TaNbAl6 in P4/mmm by r2SCAN -> volume per atom 16 Å³/atom
NpCuSbO in P4/nmm by PBEsol -> volume per atom 17 Å³/atom
TiMo2NiSi4 in Pm by r2SCAN (remark: doubtful: it relaxed to a cell whose proportions differ from the given one's by over 8%) -> volume per atom 14 Å³/atom
BaPb3 in R-3m, -1.6% biaxial strain parallel to (0001) by r2SCAN -> volume per atom 33 Å³/atom
ZrFeRhGa in F-43m by PBEsol -> volume per atom 14 Å³/atom
HgGaCl4 in P-1, uniaxial strain ε = -1.2% along [100] by HSE06+D3 -> volume per atom 29 Å³/atom
GaAl2As3 in P3m1, +1.2% biaxial strain parallel to (0001) by PBEsol -> volume per atom 23 Å³/atom
Ge5Se7 in C2/m by PBEsol -> volume per atom 22 Å³/atom
Ni2CuAl in Pmmn by r2SCAN -> volume per atom 11 Å³/atom
Ba2Ru3O8 in C2/m by MACE-MPA-0 (machine-learned potential) -> volume per atom 15 Å³/atom
PuGa in I4/mmm by r2SCAN -> volume per atom 22 Å³/atom
W2RuPt in Pmmm by r2SCAN-L -> volume per atom 15 Å³/atom
CsNpCuS3 in Cmcm, uniaxial strain ε = +2% along [010] by PBEsol -> volume per atom 25 Å³/atom [measured: unstrained CsNpCuS3 (Cmcm): volume = 25.55 Å³/atom (100 K, diffraction)]
BaPtGe in P213, -1% biaxial strain parallel to (001) by PET-OMat-S (machine-learned potential) -> volume per atom 27 Å³/atom [measured: unstrained BaPtGe (P213): volume = 25.59 Å³/atom (diffraction)]
Pt9AuSn2 in P4/mmm by HSE06 -> volume per atom 16 Å³/atom
PbGe3 in P3m1 by r2SCAN -> volume per atom 27 Å³/atom